Task: estimate the GGA-PBE result for MoAlN2 in P4/mmm (remark: doubtful).
Answer: density of states within about 0.2 eV of the Fermi level 0.473 states/eV per atom and mean Fermi velocity 5.675 10⁵ m/s

Q: What does GGA-PBEsol give for Ga2In3P5 in Imm2, No. 44?
A: The calculated band gap is 0.9 eV.

In experiments on BaCoSO (Cmcm), a = 3.988, b = 12.755, c = 6.107 Å (X-ray powder diffraction, on the paper's own axes).
Q: What does GGA-PBE give for BaCoSO in Cmcm, No. 63 (+1% biaxial strain in the (100) plane)?
A: The lattice constant a is 3.948 Å, the lattice constant b is 12.82 Å, the lattice constant c is 6.196 Å, the density is 5.175 g/cm³, the mean distance to the nearest neighbour is 2.273 Å and the shortest distance from Ba to its first shell of neighbours is 2.932 Å.

Q: What does r²SCAN give for Ba3Ti2SnO9 in Cmmm, No. 65 (-2.4% uniaxial strain along [100])?
A: The lattice constant a is 5.571 Å, the lattice constant b is 17.20 Å, the lattice constant c is 4.079 Å, the density is 6.547 g/cm³, the mean distance to the nearest neighbour is 2.146 Å and the shortest distance from Ba to its first shell of neighbours is 2.786 Å.

Q: What does GGA-PBE give for ZrTi3O8 in C222, No. 21 (+1.6% biaxial strain in the (010) plane)?
A: The calculated smallest direct gap is 2.120 eV.

Task: estimate the DFT-LDA result for hexagonal YAlO3 (at 4 GPa) (remark: doubtful: it includes the strain energy of another functional's geometry).
Answer: enthalpy relative to the R32 structure -131.2 meV/atom

Task: estimate the PBE+D3(BJ) result for Zr2SSeTe2 in P3m1, No. 156.
Answer: density of states within about 0.4 eV of the Fermi level 0.276 states/eV per atom

Q: What does GGA-PBE give for HgZn3S4 in P3m1 (+0.75% biaxial strain in the (0001) plane)?
A: The lattice constant a is 3.957 Å, the lattice constant c is 12.96 Å, the density is 4.958 g/cm³, the mean distance to the nearest neighbour is 2.386 Å, the shortest distance from Hg to its first shell of neighbours is 2.545 Å and the longest distance from Hg to its first shell of neighbours is 2.553 Å.

When FePt3 (Pm-3m) is measured, the volume is 14.42 Å³/atom (diffraction).
Q: What does GGA-PBE give for L12 FePt3 in Pm-3m, No. 221 (remark: not the ground state)?
A: The volume is 15 Å³ per atom.

Q: What does r²SCAN give for KCaZrBiO6 in F-43m, No. 216 (on the lattice of KCaZrNbO6) (remark: doubtful)?
A: The hole mass (harmonic mean over directions) is 1.343 m_e.

In the lab, unstrained MgO (Fm-3m) shows a volume of 9.34 Å³/atom (300 K, diffraction).
Q: What does GGA-PBE give for B4 MgO (+2% biaxial strain in the (10-10) plane)?
A: The volume is 12 Å³ per atom.

Q: What does Vashishta (force field) give for 4H-SiC (+4.5% biaxial strain in the (0001) plane)?
A: The energy relative to the unstrained cell is 51.20 meV/atom and the mean in-plane stress, positive in tension is 16.43 GPa.

Task: estimate the PBE+U result for YAgMnO4 in Pbcm, No. 57.
Answer: formation energy -2.2 eV per atom

Q: What does GGA-PBEsol give for Ga4AlBN6 in P3m1, No. 156?
A: The formation energy is -0.7 eV per atom.

Q: What does GGA-PBE give for an ultrathin sheet of NaTa2S4?
A: The work function is 5.7 eV.

Task: estimate the GGA-PBE result for NdCr4P4 in P4_2/nmc, No. 137.
Answer: lattice constant a 5.758 Å and lattice constant c 7.633 Å

Task: estimate the GGA-PBE result for Sc4Se3Te3 in Pm.
Answer: density of states within about 0.4 eV of the Fermi level 0.118 states/eV per atom

Task: estimate the SCAN result for Zr2TiPtSi4 in Pm, No. 6 (-1% biaxial strain in the (001) plane).
Answer: density of states within about 0.2 eV of the Fermi level 0.434 states/eV per atom

Task: estimate the revPBE+D3(BJ) result for NaP2BiSe6 in P2_1, No. 4 (-0.5% biaxial strain in the (001) plane).
Answer: electron effective mass 1.21 electron masses

Measurements on unstrained AlF3 (R-3c) find a band gap of 11.0 eV (approximate value).
Task: estimate the GW (G0W0 from PBEsol) result for AlF3 in Pm-3m, No. 221 (-0.75% biaxial strain in the (111) plane).
Answer: calculated smallest direct gap 13.40 eV

Experiment gives SiS2 (Ibam) a formation enthalpy of -250.6 kJ/mol, or -0.8658 eV/atom (298 K).
Q: What does r²SCAN give for SiS2 in P6_222, No. 180?
A: The formation energy is -0.5 eV per atom.

Q: What does HSE06@PBE give for Ga7AlN8 in P3m1, No. 156 (-2% biaxial strain in the (0001) plane)?
A: The calculated band gap is 3.5 eV.

Task: estimate the GGA-PBEsol result for Mg3Zn3W2N8 in Pm, No. 6 (+1.5% biaxial strain in the (001) plane).
Answer: electron effective mass 1.19 electron masses

Task: estimate the GGA-PBE result for Sr2Co2O5 in P4/mmm (spins ferromagnetic).
Answer: magnetic moment 0.6 μB per atom

Q: What does PET-OMAD-S (machine-learned potential) give for Al3P2As in P3m1, No. 156?
A: The volume is 21 Å³ per atom.

Q: What does r²SCAN give for NaTaS3 in R3m, No. 160 (at 2 GPa)?
A: The volume is 22 Å³ per atom.

Q: What does PET-OMAD-S (machine-learned potential) give for TiTaAl6 in C2/m, No. 12?
A: The lowest optical phonon at the zone centre (negative if imaginary) is 145.2 cm⁻¹.

Q: What does GGA-PBEsol give for NiAl7 in I4/mmm, No. 139?
A: The lattice constant a is 3.921 Å, the lattice constant c is 15.57 Å, the density is 3.434 g/cm³, the mean distance to the nearest neighbour is 2.696 Å, the shortest distance from Ni to its first shell of neighbours is 2.670 Å and the longest distance from Ni to its first shell of neighbours is 2.773 Å.

Task: estimate the WC result for KSn2PCl6 in P4/mmm, No. 123.
Answer: density of states within about 0.2 eV of the Fermi level 1.365 states/eV per atom

Measurements on unstrained K2PdC2 (P-3m1) find a highest zone-centre phonon of 1850 cm⁻¹ (powder, Raman).
Task: estimate the vdW-DF-cx result for K2PdC2 in P-3m1 (-1.2% uniaxial strain along [0001]) (remark: without LO-TO splitting).
Answer: highest zone-center phonon 1848 cm⁻¹

Q: What does GGA-PBEsol give for Cu3Ge in P-6m2, No. 187 (+1.5% biaxial strain in the (0001) plane)?
A: The strain normal to the (0001) plane is -1.300 %.

Q: What does mBJ give for MnCdCu4Si2Se8 in Pm?
A: The magnetic moment is 0.3 μB per atom.